DFT results

vdW-DF3-opt1 run on monoclinic ScAsO4 (No. 13) finished: calculated bandgap energy = 2.6 eV
PET-MAD-S 1.6 (machine-learned potential) run on tetragonal YAu2Mg2 (No. 139) (remark: without LO-TO splitting) finished: highest-frequency Γ mode without LO–TO splitting = 333 cm-1
DFT (PBEsol) run on tetragonal CdHg2Zn2Se5 (No. 119) finished: heat of formation = -0.4 eV atom⁻¹
DFT (PBEsol) run on ZnGa2Se2Te2 (P1) finished: calculated bandgap energy = 1.1 eV
SCAN run on monoclinic KNa2TlBr2Cl2 (No. 10) (remark: doubtful: it includes the strain energy of another functional's geometry) finished: excess enthalpy over a mechanical mixture of P2/m KNa2TlCl4 and P2/m KNa2TlBr4 = 11.98 meV/atom
DFT (PBEsol) run on FrLiMgTeSe (C2221) finished: VRH shear modulus G = 11.49 GPa, Hill-averaged Young's modulus = 29.20 GPa, Hill-averaged Poisson ratio = 0.271, speed of sound (longitudinal, polycrystalline) = 2.708 km/s, vt (polycrystal) = 1.518 km/s
DFT (r2SCAN) run on monoclinic AgInTe2O8 (No. 12), +3% (001) biaxial strain, out-of-plane dimension fixed finished: calculated direct band gap = 0.570 eV
DFT (r2SCAN) run on tetragonal K2TeO4 (No. 121) finished: static dielectric constant ε0 = 4
DFT (r2SCAN) run on monoclinic Ag2Ga2GeO6 (No. 12), at 3 gigapascals finished: atomic volume = 12 Å³/atom
PET-OMAD-S (machine-learned potential) run on MgAs2O6 (P-31m) finished: frequency of the lowest Γ-point optical mode (negative values denote imaginary frequencies) = 186.3 cm-1, κl,avg (300 K) = 15.47 W m⁻¹ K⁻¹, lattice contribution to the thermal conductivity normal to the c axis at 300 K = 19.53 W m⁻¹ K⁻¹, c-axis κ_lat at 300 K = 7.368 W m⁻¹ K⁻¹, κl,avg (300 K, no isotope scattering) = 15.60 W m⁻¹ K⁻¹
DFT (r2SCAN) run on tetragonal GaNbO4 (No. 82) finished: atomic volume = 25 Å³/atom [expt.: GaNbO4 (C2): volume = 12.59 Å³/atom (diffraction)]
SevenNet-l3i5 (machine-learned potential) run on cubic YZrCu2 (No. 225) finished: VRH shear modulus G = 25.61 GPa, Hill-averaged Young's modulus = 69.97 GPa, C11 = 112.1 GPa, C12 = 74.75 GPa, C44 = 31.63 GPa, Hill-averaged Poisson ratio = 0.366
PET-MAD-S 1.6 (machine-learned potential) run on hexagonal FrLuS2 (No. 194) finished: VRH shear modulus G = 25.12 GPa, Hill-averaged Young's modulus = 63.42 GPa, C11 = 84.16 GPa, C12 = 26.24 GPa, C13 = 20.22 GPa, C33 = 98.73 GPa
hybrid DFT (HSE06) run on BaHfN2 (I-42d) finished: calculated bandgap energy = 3.1 eV [expt.: BaHfN2 (P4/nmm): band gap = 2.17 eV (polycrystal, optical absorption edge)]
HISS run on tetragonal AgPbSeF (No. 129), -1.5% (001) biaxial strain finished: calculated bandgap energy = 2.3 eV
DFT (r2SCAN) run on monoclinic Pb5Te3SSe (No. 8) finished: calculated bandgap energy = 1.0 eV
DFT (r2SCAN) run on tetragonal LaAu2Cd2 (No. 139) finished: phonon-limited basal-plane resistivity at 300 K = 14.59 micro-ohm cm, 300 K lattice-scattering resistivity along c = 20.22 micro-ohm cm, EPC constant λ = 0.444, 300 K electron mean free path = 7.865 nm
r2SCAN+SOC run on tetragonal CsRbZn2Bi2 (No. 99) finished: heat of formation = -0.3 eV atom⁻¹
hybrid DFT (HSE06) run on cubic Sc3SiC (No. 221) (remark: doubtful: it includes the strain energy of another functional's geometry) finished: heat of formation = -0.8 eV atom⁻¹
r2SCAN+D3(BJ) run on gray As (R-3m) finished: unit-cell edge length a = 3.757 angstrom, lattice constant c = 10.61 angstrom, D_calc = 5.757 g/cm3, average nearest-neighbor distance ⟨dNN⟩ = 2.513 angstrom, min. As–1NN distance = 2.513 angstrom, longest As–neighbour distance in the first coordination sphere = 2.513 angstrom [expt.: a = 3.76, c = 10.548 Å (α (metallic, rhombohedral), 299 K), density = 5.727 g/cm³ (grey, 298 K)]
HISS run on W3MoRu2 (Cmmm) finished: atomic volume = 15 Å³/atom
DFT (LDA) run on tetragonal Ga2AlPAs2 (No. 119) finished: atomic volume = 22 Å³/atom
rVV10 run on monoclinic BaSrGe4Sb4 (No. 10) (remark: doubtful: differences from other cells or methods may come from unequal k-meshes, smearings or other settings; without LO-TO splitting) finished: highest-frequency Γ mode without LO–TO splitting = 171 cm-1
hybrid DFT (HSE06) run on monoclinic NaLi2Fe3O6 (No. 12) finished: mean interatomic distance between sodium and its 6 nearest neighbouring atoms = 2.263 angstrom, mean interatomic distance between lithium and its 6 nearest neighbouring atoms = 2.214 angstrom
DFT (r2SCAN) run on Sr3CaSn2O8 (Pm) finished: static dielectric constant ε0 = 12
rigid-ion Morse (force field) run on orthorhombic Li2O (No. 62), -2.4% (001) biaxial strain finished: ΔE vs. the undeformed cell = 4.345 meV/atom, mean biaxial stress (tension positive) = -3.947 GPa
SevenNet-l3i5 (machine-learned potential) run on monoclinic K2CaPbO4 (No. 10) finished: frequency of the lowest Γ-point optical mode (negative values denote imaginary frequencies) = 82.23 cm-1
N12 run on trigonal HfZr4Se10 (No. 164) (remark: doubtful: it includes the strain energy of another functional's geometry) finished: heat of formation = -1.3 eV atom⁻¹
PET-MAD-S 1.6+D3(BJ) (machine-learned potential) run on monoclinic YClBr2 (No. 12), +2.25% (001) biaxial strain finished: ΔE vs. the undeformed cell = 3.730 meV/atom, mean biaxial stress (tension positive) = 0.765 GPa
DFT (PBEsol) run on elpasolite Cs2NaInCl6, lattice fixed to that of Cs2AgInCl6 finished: frequency of the lowest Γ-point optical mode (negative values denote imaginary frequencies) = 26.77 cm-1
DFT (PBEsol) run on InPd (Pm-3m) (remark: doubtful) finished: mean density of states in a window of roughly ±0.4 eV centred on EF = 0.370 states/eV per atom
SevenNet-0 (machine-learned potential) run on tetragonal Na2HgSnSe4 (No. 82) finished: bulk modulus B0 = 25 GPa